r2SCAN+rVV10 gives triclinic C₁₂H₉BBr₆MoN₄O₂ (space group P-1) a calculated energy gap of 2.5 eV.

r2SCAN predicts that Zr3Pd4 (space group R-3) has a mean Bader basin volume V_Bader of Zr of 13.8 Å³ and a mean Bader basin volume V_Bader of Pd of 21.2 Å³.

r2SCAN gives orthorhombic Ti₆Ru₅Ir (space group Immm) a nearest-neighbour bond length d(Ti–Ru) of 2.64 Å and a nearest-neighbour bond length d(Ti–Ir) of 2.67 Å.

r2SCAN+rVV10 predicts that monoclinic SbHSF₁₀ (space group P2₁/c) has a nearest-neighbour bond length d(H–F) of 0.95 Å, a nearest-neighbour bond length d(S–F) of 1.53 Å and a nearest-neighbour bond length d(Sb–F) of 1.88 Å.

r2SCAN gives the 193Ir Mössbauer spectrum of WIr3Ga2 (space group P4/mmm) a site-averaged isomer shift δIS (rel. to Ir metal) of -0.24 mm/s.

r2SCAN gives orthorhombic YAuS₂ (space group Pnma) an yttrium 4d occupation number per atom of 1.7, a gold 5d occupation number per atom of 9.5, an occupied Au 5d band center relative to the valence band maximum of -2.75 eV, a sulfur 3p occupation number per atom of 4.8 and an occupied S 3p band center relative to the valence band maximum of -2.35 eV.

r2SCAN gives monoclinic Rb₂Ag(CO₃)₂ (space group C2/m) an average partial charge on rubidium by Bader partitioning of 0.89 e, an average partial charge on silver by Bader partitioning of 0.98 e, an average partial charge on carbon by Bader partitioning of 2.33 e and an average partial charge on oxygen by Bader partitioning of -1.24 e.

r2SCAN gives TlNpTaO6 (space group Imma) an effective electron mass in the b direction of 2.0 m0, an electron effective mass along the c axis of 4.9 m0 and an electron effective mass me* along the a direction of 10 m0.

r2SCAN gives tetragonal Cu₂AuAlSe₄ (space group I-42m) a K0 of 72 GPa.

r2SCAN predicts that triclinic Cu₂NiPSe₄ (space group P1) has a nearest-neighbour bond length d(P–Se) of 2.28 Å, a nearest-neighbour bond length d(Ni–Se) of 2.29 Å and a nearest-neighbour bond length d(Cu–Se) of 2.37 Å.

r2SCAN predicts that CrMnAs (space group F-43m) has an ωp of 4.41 eV, a Fermi-surface rms average of vF of 5.45 ×10⁵ m/s, a figure of merit ρ0λ of 14.1 ×10⁻¹⁶ Ω m² and a spin polarisation of the current of 75 %.

HSE06 predicts that cubic LiSr₂(CN₂)Br₃ (space group Fd-3m) has a calculated energy gap of 5.2 eV.

r2SCAN predicts that rhombohedral Nb₂Cr₃Al (space group R-3m) has a CIE L* of 82, an a* of -2, a b* coordinate in CIELAB colour space of 2 and a chroma in the CIE L*a*b* colour space of 3.

r2SCAN+U predicts that triclinic MgMn₂Sb₄O₁₂ (space group P1) has a mean Bader basin volume V_Bader of Mg of 4.8 Å³, a mean Bader basin volume V_Bader of Mn of 11.8 Å³, a mean Bader basin volume V_Bader of Sb of 11.4 Å³ and a mean Bader basin volume V_Bader of O of 14.6 Å³.

HSE06 predicts that monoclinic C₆H₁₈Cl₄MnN₂ (space group P2₁/c) has a calculated energy gap of 5.4 eV.

r2SCAN gives rhombohedral Sr₆PdAu (space group R-3) a shear modulus μ of 9.9 GPa, a modulus of elasticity of 25.1 GPa, a transverse contraction ratio of 0.27, a mass density of 3.84 g cm⁻³, a bulk modulus of 17.8 GPa and an A^U of 0.23.

r2SCAN+rVV10 predicts that monoclinic WTeSe (space group C2/m) has a ρλ along the worst axis of 133 ×10⁻¹⁶ Ω m².

r2SCAN+rVV10 predicts that monoclinic AgBi₂Se₄ (space group C2/m) has an average interband ε₂ between 800 and 2500 nm of 9.0.

r2SCAN shifted to the HSE06 gap + spin-orbit coupling predicts that tetragonal AgBiW₂O₈ (space group I-4) has an energy at which direct absorption first reaches 1 per micrometre of 3.39 eV, a calculated optical absorption onset relative to Eg of 0.14 eV, an energy at which direct absorption first reaches 10 per micrometre of 4.46 eV, a direct optical absorption coefficient α at λ = 589 nm of 0.00 per μm and an ideal solar conversion efficiency of a 0.5 micron thick PV cell without phonon-assisted absorption of 1.7 %.

r2SCAN predicts that tetragonal Sn₃O₄ (space group P4₂/mbc) has a single-crystal elastic constant C11 of 75.0 GPa, a single-crystal elastic constant C12 of 69.4 GPa, a single-crystal elastic constant C13 of 36.0 GPa, a single-crystal elastic constant C33 of 164 GPa, a single-crystal elastic constant C44 of 24.4 GPa and a single-crystal elastic constant C66 of 42.5 GPa.

r2SCAN gives orthorhombic AcTiAsO₂ (space group Cmcm) a single-crystal elastic constant C11 of 182 GPa, a single-crystal elastic constant C12 of 76.8 GPa, a single-crystal elastic constant C13 of 90.1 GPa, a single-crystal elastic constant C22 of 267 GPa, a single-crystal elastic constant C23 of 73.0 GPa and a single-crystal elastic constant C33 of 188 GPa.

r2SCAN+rVV10 gives monoclinic C₄H₈N₂O₃ (space group P2₁) a cell volume per atom of 8 Å3/atom. In the lab, it shows a volume of 8.03 Å³/atom (90 K, diffraction).

r2SCAN gives tetragonal Y₂Pt₉Cu (space group P4/mmm) a wavelength of the reflectance dip of 670 nm and a dip reflectivity R_dip of 49 %.

r2SCAN+rVV10 gives orthorhombic Ba₂CuSb₃ (space group Fmmm) a CIE L* of 73, an a* of 1, a b* coordinate in CIELAB colour space of 0.00 and a chroma in the CIE L*a*b* colour space of 1.

r2SCAN+rVV10 predicts that CdSnSbAs (space group I212121) has an interband contribution to ε2 at 0.5 eV of 3.4, an interband contribution to ε2 at 0.75 eV of 3.6, an interband contribution to ε2 at 1 eV of 4.3, an interband contribution to ε2 at 1.25 eV of 7.2, an interband contribution to ε2 at 1.5 eV of 14 and an interband contribution to ε2 at 2 eV of 11.

r2SCAN predicts that Sc2HfPd3Ge3 (space group Amm2) has a cell volume per atom of 17 Å3/atom.

r2SCAN predicts that orthorhombic Ca₂Cu₃ (space group Cmce) has an unscreened Drude plasma energy of 4.53 eV, a smallest principal value of unscreened ħω_p of 3.27 eV, a lowest plasmon frequency of 9.42 eV, a plasmonic figure of merit −ε′/ε″ at 633 nm of 1.2, an opaque-surface solar absorptance α_sol of 31 % and a visible light transmittance of a 10 nm film of 45 %.

r2SCAN gives Ca3Au9Al2 (space group Immm) a R(450 nm) of 63 %, a R(550 nm) of 68 %, a R(633 nm) of 68 % and a R(650 nm) of 69 %.

r2SCAN predicts that monoclinic TiMnPd₄ (space group C2/m) has a ρλ along the worst axis of 33.6 ×10⁻¹⁶ Ω m².

r2SCAN predicts that tetragonal Ho₂RhIn₈ (space group P4/mmm) has a cell volume per atom of 23 Å3/atom.

r2SCAN predicts that CaSc3Fe (space group Pm-3m) has an average partial charge on calcium by Bader partitioning of 1.13 e, an average partial charge on scandium by Bader partitioning of 0.92 e and an average partial charge on iron by Bader partitioning of -3.89 e.

r2SCAN+U gives monoclinic CuNiP₂O₇ (space group C2) a K0 of 133 GPa.